Q: What does CHGNet 0.3.0 (machine-learned potential) give for 2H-CuAlO2 (-4.5% [0001] uniaxial strain, lateral dimensions fixed)?
A: The lowest optical-branch frequency at the BZ center (negative for an imaginary mode) is -26.48 cm-1.

Task: estimate the DFT (PBEsol) result for monoclinic HgZn5Te6 (Cm, monoclinic) (biaxially strained by -3% in the (100) plane).
Answer: orientationally averaged effective hole mass (harmonic average) 0.162 m₀, strain energy E_s 17.20 meV per atom and direction-averaged in-plane stress σ_ip (positive for tension) -3.205 GPa

Q: What does r2SCAN meta-GGA give for hexagonal Th5Sn3 (P6_3/mcm, hexagonal) (remark: doubtful)?
A: The DOS within ~0.4 eV of E_F is 0.765 states/eV per atom.

Experimentally, CsGeI3 (R3m) has a band gap of 1.63 eV.
Q: What does DFT (PBEsol) give for orthorhombic CsGeI3 (Pnma, orthorhombic)?
A: The computed minimum direct energy gap is 2.173 eV.

Q: What does GFN1-xTB (tight binding) give for tetragonal Al5P4Bi (I-4, tetragonal)?
A: The C44 is 37.53 GPa.

Q: What does rev-vdW-DF2 give for Ge4SSe3 (Pmm2) (at 1.5 GPa)?
A: The maximum distance from Ge to its first-shell neighbors is 2.805 angstrom and the relative volume variation is -3.936 %.

Task: estimate the r2SCAN meta-GGA result for orthorhombic KTi2VF10 (Fdd2, orthorhombic).
Answer: maximum local spin moment 2.570 μ_B

Q: What does RPBE give for cubic CsRbCd2F6 (Fm-3m, cubic) (+2% [111] uniaxial strain)?
A: The electron effective mass m* is 0.43 m₀.

Q: What does DFT (PBE) give for trigonal PbSi3C4 (P3m1, trigonal)?
A: The mean atomic volume is 12 Å³/atom.

Task: estimate the optB88-vdW result for trigonal Ga2NAs (P3m1, trigonal) (at 2 GPa).
Answer: DOS within ~0.4 eV of E_F 0.282 states/eV per atom

Q: What does WC give for cubic LiRuIn2 (Fm-3m, cubic) (biaxially strained by +3% in the (110) plane)?
A: The DOS within ~0.2 eV of E_F is 0.511 states/eV per atom and the mean Fermi velocity ⟨v_F⟩ is 6.232 10⁵ m/s.

Task: estimate the PBEsol0 result for trigonal Cd2HgSeTe2 (P3m1, trigonal) (biaxially strained by +1.5% in the (0001) plane).
Answer: computed E_g 1.0 eV